Computed values

r2SCAN predicts that Cu4 Hf1 Te4 (I-42m, tetragonal) has a volume of 25 Å³ per atom.
r2SCAN gives C1 Ga8 O28 Si7 (P1, triclinic) a volume of 11 Å³ per atom.
r2SCAN predicts that Li3YNi8 (R3m) has a volume of 13 Å³ per atom.
r2SCAN gives Li8 O24 Ta7 V1 (P1, triclinic) a volume of 10 Å³ per atom.
r2SCAN predicts that Mn1 Zr5 (Cmmm, orthorhombic) has a volume of 21 Å³ per atom.
r2SCAN gives Au1 Gd2 Ge1 (Amm2, orthorhombic) a volume of 24 Å³ per atom.
r2SCAN gives Ba7 O88 Ta32 Zn1 (P312, trigonal) a volume of 13 Å³ per atom.
r2SCAN predicts that half-Heusler MgCuSn has a volume of 20 Å³ per atom. Experimentally, MgCuSn (F-43m) has a volume of 20.09 Å³/atom (diffraction).